DFT results

compound; space group; system; theory; calculated minimum vertical band gap [eV]; experimental value
Cd2HgS2Se; P3m1; -; HSE06@PBE; 0.939; -
copper aluminum telluride; -; sheet, uniaxial ΔL/L0 = +6% along the in-plane direction orthogonal to a shortest lattice vector; HSEsol; 1.331; -
Lu4AlNbO10; Cc; -3.6% (100) biaxial strain; HSEsol; 4.973; -
wurtzite cadmium telluride; P63mc; 2 GPa; PBE+D3(BJ); 0.914; CdTe (P63mc): band gap 1.47 eV (film, UV-Vis absorption)
InGaAlP3; P3m1; -; GW (G₀W₀@PBE); 1.786; -
ordered ZnSe0.5Te0.5; P3m1; under +3% shear between [1-100] and [0001]; HSE06@PBE; 1.347; unstrained ZnSe0.5Te0.5 (alloy, F-43m): band gap 2.12 eV
Cs2Pb2Cl3Br3; Pmmm; +2.4% uniaxial strain along [010], other dimensions held; HSE06@PBE; 2.097; unstrained CsPbBr1.5Cl1.5 (alloy, Pnma): band gap 2.6 eV (diffuse reflectance)
LaYTa2O8; P2; -; PBE0@PBE; 6.806; -
zinc-blende ZnSe; F-43m; -; GGA-PBE; 1.204; band gap 2.82 eV
InAlO3; R3c; -0.5% (11-20) biaxial strain; BLYP+D3; 2.586; -
ZrSSe; -; sheet; r²SCAN; 1.544; -
platinum(IV) sulfide; -; sheet; HSEsol; 2.755; -
yttrium oxyselenide; I4/mmm; -; HSE06; 3.562; -
Ga2AlP3; P3m1; -; revPBE; 2.006; -
MgCdZn2O4; Amm2; uniaxial strain ∥ [100]: -1%; PBE0@PBE; 2.955; -
water; P42nm; uniaxial strain ∥ [001]: +2.4%; HSE06; 7.614; unstrained H2O (ice, P63/mmc): optical gap 7.4 eV (ultraviolet absorption edge)